{"compound": "B20 cobalt monosilicide", "space_group": "P213", "method": "DFT (r2SCAN)", "mean atomic volume [Å3/atom]": 11}
{"compound": "ScGa2AlO6", "space_group": "Cm", "method": "DFT-LDA", "θ_D from the mean sound velocity [K]": 595.4}
{"compound": "Mn6IrPt", "space_group": "P-6m2", "method": "DFT (PBE)", "elastic stiffness c33 [GPa]": 574.4, "elastic stiffness c44 [GPa]": 159.5}
{"compound": "W2TiVO8", "space_group": "Cmm2", "method": "PET-OMAD-S (machine-learned potential)", "mean atomic volume [Å3/atom]": 11}
{"compound": "elpasolite CLYC", "system": "-2.4% uniaxial strain along [001], other dimensions held", "method": "HSE06@PBE", "calculated direct band gap [eV]": 6.511, "lab value": "unstrained Cs2LiYCl6 (Fm-3m): band gap = 7.5 eV (estimate from optical spectroscopy)"}
{"compound": "CdZn3O4", "space_group": "Amm2", "system": "+4.5% biaxial strain in the (001) plane", "method": "DFT (PBE)", "lowest q = 0 optical phonon frequency ν_opt (minus sign if imaginary) [cm⁻¹]": 56.25}
{"compound": "FeCo3PdNi3", "space_group": "P-4m2", "system": "+2.4% uniaxial strain along [001], other dimensions held", "method": "DFT-LDA", "average DOS within approximately ±0.2 eV of the Fermi level [states/eV per atom]": 1.182, "spin polarisation of the electronic states near the Fermi level [%]": -68.26, "maximum atom-resolved spin moment [μ_B]": 2.546}
{"compound": "HfSnS4", "space_group": "P-3m1", "system": "+1.2% biaxial strain in the (0001) plane", "method": "PBE+D3(BJ)", "E_strained − E_unstrained [meV/atom]": 3.097, "half-trace of the in-plane stress tensor (compression negative) [GPa]": 1.834}
{"compound": "stannite-type Cu2FeGeSe4", "method": "r²SCAN+rVV10", "remark": "doubtful: it includes the strain energy of another functional's geometry", "enthalpy of formation [eV per atom]": -0.3}
{"compound": "W2PtS4Se2", "space_group": "Cm", "method": "PBE+D3(BJ)", "remark": "doubtful: the gap is so narrow that the bands may be crossed or inverted", "calculated band-gap energy [eV]": 0.1}
{"compound": "Ca3Mn2O7", "space_group": "Cmcm", "system": "-3.6% biaxial strain in the (001) plane", "method": "DFT (PBEsol)", "remark": "doubtful: the gap is so narrow that the bands may be inverted", "reciprocal of the direction-averaged inverse hole effective mass [m₀]": 2.284}
{"compound": "Hg3ZnSe4", "space_group": "P3m1", "method": "PET-OMAD-S (machine-learned potential)", "mean atomic volume [Å3/atom]": 27}
{"compound": "Ta2MoCd", "space_group": "Fm-3m", "method": "DFT (PBE)", "enthalpy of formation [eV per atom]": 0.3}
{"compound": "CoVSe4", "space_group": "Cmmm", "system": "at 10 GPa", "method": "BLYP", "mean atomic volume [Å3/atom]": 19}
{"compound": "Pt4GeSi3", "space_group": "Cmc21", "method": "AM05", "average DOS within approximately ±0.4 eV of the Fermi level [states/eV per atom]": 0.253}
{"compound": "W3CrO12", "space_group": "Pmm2", "system": "on the lattice of W3MoO12", "method": "DFT (PBE)", "remark": "doubtful", "nearest-neighbor distance averaged over all atoms [angstrom]": 1.804, "⟨d⟩ from the Cr site to its 5 NNs [angstrom]": 1.788}
{"compound": "Sc4HgPb", "space_group": "P-6m2", "method": "SevenNet-0 (machine-learned potential)", "mean atomic volume [Å3/atom]": 23}
{"compound": "Sn2Ge3Si3", "space_group": "P3m1", "method": "GFN1-xTB (tight binding)", "mean atomic volume [Å3/atom]": 25}
{"compound": "Sn6GeSi3", "space_group": "Cm", "method": "SevenNet-0 (machine-learned potential)", "enthalpy of formation [eV per atom]": 0.1}
{"compound": "CoNiTi2O6", "space_group": "R3", "system": "+0.5% uniaxial strain along [0001]", "method": "DFT (PBEsol)", "magnetic moment per atom [μB/atom]": 0.5}
{"compound": "Ge8SiC", "space_group": "Imm2", "system": "+3.38% shear strain between [100] and [010]", "method": "PET-OMat-S (machine-learned potential)", "E_strained − E_unstrained [meV/atom]": 2.813, "shear stress σ_s [GPa]": 1.249}
{"compound": "MnSeO4 (manganese selenate)", "space_group": "Cmcm", "method": "LDA+U", "magnetic moment per atom [μB/atom]": 0.8}
{"compound": "Hf2SSe3", "space_group": "P3m1", "method": "DFT-LDA", "m_e* [m₀]": 0.44}
{"compound": "Bi2Ga2Al2Se9", "space_group": "Pbam", "method": "DFT (PBEsol)", "reciprocal of the direction-averaged inverse hole effective mass [m₀]": 1.541}
{"compound": "Ba2ZrSnO6", "space_group": "P4/mmm", "system": "P4/mmm order with 67% unlike pairs", "method": "DFT (PBE)", "energy relative to the ordered Fm-3m structure [meV/atom]": 7.471}
{"compound": "MgCu2O4", "space_group": "R3m", "method": "DFT (PBE)", "average DOS within approximately ±0.4 eV of the Fermi level [states/eV per atom]": 0.660, "spin polarisation of the electronic states near the Fermi level [%]": 10.57, "maximum atom-resolved spin moment [μ_B]": 0.299, "energy difference ΔE with respect to the I41/a phase [meV/atom]": 62.47}
{"compound": "Sr5Al9", "space_group": "R-3m", "system": "+2% biaxial strain in the (0001) plane", "method": "vdW-DF2", "average DOS within approximately ±0.4 eV of the Fermi level [states/eV per atom]": 0.447}
{"compound": "Fe3Pt2Ni3", "space_group": "P-4m2", "method": "DFT-LDA", "average DOS within approximately ±0.2 eV of the Fermi level [states/eV per atom]": 1.077, "spin polarisation of the electronic states near the Fermi level [%]": -52.53, "maximum atom-resolved spin moment [μ_B]": 2.777}
{"compound": "perovskite-type rubidium niobate", "space_group": "Amm2", "system": "-4.5% biaxial strain in the (001) plane", "method": "DFT (PBE)", "E_strained − E_unstrained [meV/atom]": 49.41, "half-trace of the in-plane stress tensor (compression negative) [GPa]": -12.44}
{"compound": "GeSi2N4", "space_group": "Pm", "system": "-1.5% biaxial strain in the (001) plane", "method": "DFT (PBEsol)", "m_e* [m₀]": 0.43}
{"compound": "AlGa2PAs2", "space_group": "Imm2", "method": "HSE06@PBE", "calculated direct band gap [eV]": 2.171}
{"compound": "Co2CuAl2", "space_group": "I4/mmm", "method": "DFT (PBEsol)", "ab-plane ρ × λ [10⁻¹⁶ Ω m²]": 9.399, "ρλ along the c-axis [10⁻¹⁶ Ω m²]": 15.36}